Ge₂Cr₂O₅ [P-3m1, no. 164]
functional: PBE+U
net spin moment: 0.56 Bohr magnetons per atom

GeSi₂C₂ [R3m, no. 160], external pressure of 1 GPa
functional: LDA
mean density of states in a window of roughly ±0.2 eV centred on EF: 0.205 states/eV per atom

Li16Sb2N8O [R-3]
functional: SevenNet-l3i5 (machine-learned potential)
GH: 59.50 GPa
polycrystalline Young's modulus (Hill): 144.2 GPa
elastic stiffness constant C11: 168.9 GPa
elastic stiffness constant C12: 44.49 GPa
elastic stiffness constant C13: 51.94 GPa
elastic stiffness constant C33: 121.4 GPa

P₄Te₃ [R-3m, no. 166]
functional: r2SCAN+rVV10
V/N: 22.5 A^3/atom

rock-salt WN
functional: MACE-MPA-0 (machine-learned potential)
V/N: 10.6 A^3/atom
lab value: WN (P-6m2): volume = 10.23 Å³/atom (diffraction)

Mn₃ZnTe₄ [P-43m, no. 215]
functional: r2SCAN+rVV10
net spin moment: 1.88 Bohr magnetons per atom

ZrAsBr, 2D sheet, ε_biax = +4% in plane
functional: PBEsol
remark: without LO-TO splitting
highest-frequency Γ mode without LO–TO splitting: 245 cm^-1

MoS₂, 2D sheet, uniaxially strained by +3% along a shortest lattice vector, transverse dimensions unchanged
functional: r2SCAN
electron affinity: 4.63 eV

ordered Sn₀.₅Ge₀.₅ [I-4m2, no. 119]
functional: GFN1-xTB (tight binding)
V/N: 20.0 A^3/atom

ZnAl₂CGe [P3m1, no. 156]
functional: PET-OMAD-S (machine-learned potential)
formation energy: 0.28 eV per atom

PtCuAl₂ [P2/m, no. 10], under biaxial strain of -1.5% in the (001) plane
functional: PW91
calculated E_gap: 0.00 eV

ordered WS₀.₅Se₁.₅ [Pmn2₁, no. 31]
functional: HSE06@PBE
calculated E_gap: 1.41 eV